DFT results

Measurements on NiGe (Pnma) find a = 5.4, b = 3.45, c = 5.85 Å (powder, X-ray diffraction, on the paper's own axes). When orthorhombic NiGe is calculated with DFT (PBE), the a-axis lattice constant is 5.392 Å, the length of lattice vector b is 3.484 Å, the unit-cell parameter c is 5.837 Å, the density is 7.954 g cm⁻³, the mean nearest-neighbour distance is 2.353 Å and the minimum first-shell coordination distance d$_{min}$ of Ni is 2.353 Å.
Experiment gives PtAs2 (Pa-3) a volume of 17.71 Å³/atom (diffraction). We ran PET-MAD-S 1.6 (machine-learned potential) on PtAs$_{2}$ in Pa-3, cubic and found that its volume per atom is 18.2 Å³/atom.